Simulation summary

Compound & Symmetry & Case & Theory & Remark & Result & expt. \\
\hline
PtRhGe & Pnma, orthorhombic & (111) surface & r2SCAN & - & surface energy per unit area 1.77 J m⁻² & - \\
SrAgSb & P4/nmm & - & r²SCAN+rVV10 & - & ΔH$_{f}$ -0.81 eV atom⁻¹ & - \\
GaP, doped with 10^17.05 cm⁻³ Mg, grown at 850 °C with anion share 0.7 & - & - & VASP (PBEsol with hybrid band edges) & - & log₁₀ of the hole density in cm⁻³ 17.02; acceptor ionization energy 0.0392 eV; log10 of the compensating charge density in cm⁻³ 14.79; dopant supersaturation -0.383 eV & - \\
CsSbSe$_{2}$ & P2$_{1}$/c, monoclinic & - & r²SCAN+rVV10 & - & volume 35.2 Å³/atom & volume = 35.65 Å³/atom (diffraction) \\
Tl$_{8}$Si$_{3}$Te$_{3}$Se$_{7}$ & P-1, triclinic & - & r²SCAN+rVV10 & - & volume 31.2 Å³/atom & - \\
CuPbBr$_{3}$ & Cmcm, orthorhombic & - & r²SCAN+rVV10 & - & calculated E$_{g}$ 1.65 eV & - \\
Li$_{4}$Na & R-3m, rhombohedral & - & LDA & - & ΔH$_{f}$ 0.03 eV atom⁻¹ & - \\
AuSrSb & P6$_{3}$/mmc, hexagonal & - & r²SCAN+rVV10 & - & total magnetic moment per atom 0.00 μB per atom & - \\
dolomite-type CaSnB$_{2}$O$_{6}$ & - & (10-14) surface & r²SCAN+rVV10 & - & electron affinity χ at the slab's level of theory 2.69 eV; ionization energy calculated with the slab's functional 7.45 eV & - \\
AuAgBa$_{2}$ & Amm2, orthorhombic & (015) surface & r2SCAN & - & surface energy per unit area 0.46 J m⁻² & - \\
PtSrBa$_{2}$ & P3m1, trigonal & (0001) surface & r²SCAN+rVV10 & - & surface energy per unit area 0.35 J m⁻² & - \\
pyrite-type ZnS$_{2}$ & - & - & r2SCAN & - & static k value 16.4 & - \\
GaCsF$_{4}$ & Pmmn, orthorhombic & - & r2SCAN & - & ΔH$_{f}$ -3.03 eV atom⁻¹ & - \\
CdTi$_{2}$ & I4/mmm, tetragonal & - & PBE & - & density 6.23 g/cm^3; signed distance to the hull of all other phases (positive above) -35 meV/atom; atomization energy per atom 3.85 eV atom⁻¹; total density of states (TDOS) at E$_{F}$ 0.67 per eV per atom & - \\
GaAs:Be (N_Be = 10^16.95 cm⁻³, T$_{growth}$ = 750 °C, anion share = 0.6) & - & - & HSE (33% exact exchange) defect energies in mass action & - & log₁₀ of the hole density in cm⁻³ 16.93 & - \\
t-barium tetrafluorostannate & - & - & r2SCAN & - & total magnetic moment per atom 0.00 μB per atom & - \\
WS$_{2}$–MoS$_{2}$ alloy (10% MoS$_{2}$) doped with Nb to 10^20.55 cm⁻³, grown at 800 °C, anion share 0.85 and a hydrogen partial pressure of 10^−2 bar, with a post-growth anneal at 500 °C & - & - & HSE06 defect energies with mass action & hydrogen from H2 or its compound with the anion, whichever gives it the lower chemical potential & log₁₀ of the hole density in cm⁻³ 20.55; dopant supersaturation 0.0652 eV & - \\
HF with O=C(O)C(F)F at 220 °C and 10000 Pa & - & - & our DFT code (PBE-D3) & the pressure is the additive's, beside 1,000 Pa of HF & E$_{saddle}$ (helper, nitride) -0.59 eV; helper-mediated fraction of the overall rate on nitride 0.95; energy of the helper-assisted saddle point on oxide 0.01 eV; log10 nitride ER (nm/min) 0.64; log10 of the selectivity ratio in favor of nitride 4.59 & - \\
MgLi$_{2}$SiO$_{4}$ & P2$_{1}$/c, monoclinic & - & r2SCAN & - & ΔH$_{f}$ -2.81 eV atom⁻¹ & - \\
GaCdI$_{3}$ & P-31m, trigonal & - & r²SCAN+rVV10 & - & total magnetic moment per atom 0.00 μB per atom & - \\
YRh3B2 & P6/mmm & - & r²SCAN+rVV10 & - & volume 13.0 Å³/atom & - \\
CaAu2 & Imma & - & r²SCAN+rVV10 & - & total magnetic moment per atom 0.00 μB per atom & - \\
B2 TiOs & Pm-3m & - & r2SCAN & - & volume 14.6 Å³/atom & volume = 14.47 Å³/atom (diffraction) \\
BeAl3As3I2 & C2221 & - & HSE06+D3 & - & total magnetic moment per atom 0.00 μB per atom & - \\